Formula, Symmetry, Functional, Result, experiment
Ca2YMoO6, "P2_1/c, no. 14", r²SCAN+U, "theoretical rate of change of the minimum vertical gap with the natural logarithm of volume 1.08 eV; relative change in magnetic moment per unit volumetric strain, (dM/M)/(dV/V) 0.39; bulk modulus under hydrostatic loading 149 GPa", -
CuAlP2Se6, "R3, no. 146", r²SCAN+rVV10, theoretical rate of change of the minimum vertical gap with the natural logarithm of volume -1.05 eV; bulk modulus under hydrostatic loading 24.0 GPa, -
RuC4O4, "Ibam, no. 72", r²SCAN+rVV10, theoretical rate of change of the minimum vertical gap with the natural logarithm of volume 1.09 eV; bulk modulus under hydrostatic loading 13.6 GPa, -
SrV2O6, "Pnma, no. 62", DFT (r2SCAN), theoretical rate of change of the minimum vertical gap with the natural logarithm of volume 0.76 eV; bulk modulus under hydrostatic loading 77.7 GPa, -
BaCo(SO4)2, P-1, r²SCAN+U, "theoretical rate of change of the minimum vertical gap with the natural logarithm of volume -0.36 eV; relative change in magnetic moment per unit volumetric strain, (dM/M)/(dV/V) 0.01; bulk modulus under hydrostatic loading 45.1 GPa", -
C18H16CdN14O2, P-1, r²SCAN+rVV10, theoretical rate of change of the minimum vertical gap with the natural logarithm of volume 2.18 eV; bulk modulus under hydrostatic loading 18.5 GPa, -
LaCuSnTeSe2, "Cmcm, no. 63", r²SCAN+rVV10, theoretical rate of change of the minimum vertical gap with the natural logarithm of volume -1.60 eV; bulk modulus under hydrostatic loading 40.4 GPa, -
Hg3O2Cl2, "P2_1/c, no. 14", DFT (r2SCAN), theoretical rate of change of the minimum vertical gap with the natural logarithm of volume 1.35 eV; bulk modulus under hydrostatic loading 60.1 GPa, -
BaAl2SnS6, C2/c, r²SCAN+rVV10, theoretical rate of change of the minimum vertical gap with the natural logarithm of volume -0.88 eV; bulk modulus under hydrostatic loading 55.2 GPa, -
Bi2OS2, "C2/m, no. 12", r²SCAN+rVV10, theoretical rate of change of the minimum vertical gap with the natural logarithm of volume 0.30 eV; bulk modulus under hydrostatic loading 29.0 GPa, -
Rb2AgBi, Cmcm, r²SCAN+rVV10, theoretical rate of change of the minimum vertical gap with the natural logarithm of volume -2.73 eV; bulk modulus under hydrostatic loading 16.9 GPa, -
ZrP2S6, "Fdd2, no. 43", r²SCAN+rVV10, theoretical rate of change of the minimum vertical gap with the natural logarithm of volume 0.30 eV; bulk modulus under hydrostatic loading 13.1 GPa, -
MnScF7, "P2_1, no. 4", r²SCAN+U, "theoretical rate of change of the minimum vertical gap with the natural logarithm of volume -2.09 eV; relative change in magnetic moment per unit volumetric strain, (dM/M)/(dV/V) 0.03; bulk modulus under hydrostatic loading 48.1 GPa", -
Ge2SiAs3, "C2/m, no. 12", r²SCAN+rVV10, theoretical rate of change of the minimum vertical gap with the natural logarithm of volume 4.24 eV; bulk modulus under hydrostatic loading 22.7 GPa, -
MgB2C2, "Cmce, no. 64", DFT (r2SCAN), theoretical rate of change of the minimum vertical gap with the natural logarithm of volume -0.53 eV; bulk modulus under hydrostatic loading 144 GPa, -
YBi2TaO7, "Imma, no. 74", DFT (r2SCAN), theoretical rate of change of the minimum vertical gap with the natural logarithm of volume -1.18 eV; bulk modulus under hydrostatic loading 149 GPa, -
Bi3GaO6, "P2_1/c, no. 14", DFT (r2SCAN), theoretical rate of change of the minimum vertical gap with the natural logarithm of volume -0.01 eV; bulk modulus under hydrostatic loading 140 GPa, -
γ-GaSe, -, r²SCAN+rVV10, theoretical rate of change of the minimum vertical gap with the natural logarithm of volume 1.63 eV; bulk modulus under hydrostatic loading 26.1 GPa, GaSe (P-6m2): bulk modulus = 35.5 GPa (synchrotron X-ray diffraction in a diamond anvil cell)
Ba2LaAlSe5, "Cmc2_1, no. 36", r²SCAN+rVV10, theoretical rate of change of the minimum vertical gap with the natural logarithm of volume 1.39 eV; bulk modulus under hydrostatic loading 38.2 GPa, -
CuMoO4, "P-1, no. 2", DFT (r2SCAN), "theoretical rate of change of the minimum vertical gap with the natural logarithm of volume 2.36 eV; relative change in magnetic moment per unit volumetric strain, (dM/M)/(dV/V) 0.11; bulk modulus under hydrostatic loading 57.1 GPa", "bulk modulus = 67 GPa (α, second-order Birch-Murnaghan fit, B' fixed at 4, high-pressure powder XRD)"
Li2Nb4O11, "C2/c, no. 15", DFT (r2SCAN), theoretical rate of change of the minimum vertical gap with the natural logarithm of volume -2.35 eV; bulk modulus under hydrostatic loading 144 GPa, -
Sr2HfO4, "I4_1/acd, no. 142", DFT (r2SCAN), theoretical rate of change of the minimum vertical gap with the natural logarithm of volume -5.09 eV; bulk modulus under hydrostatic loading 127 GPa, -
FeAsO4, "P-1, no. 2", r²SCAN+U, "theoretical rate of change of the minimum vertical gap with the natural logarithm of volume 0.21 eV; relative change in magnetic moment per unit volumetric strain, (dM/M)/(dV/V) 0.00; bulk modulus under hydrostatic loading 23.0 GPa", -
C9H7N7, Pc, r²SCAN+rVV10, theoretical rate of change of the minimum vertical gap with the natural logarithm of volume 0.59 eV; bulk modulus under hydrostatic loading 16.6 GPa, -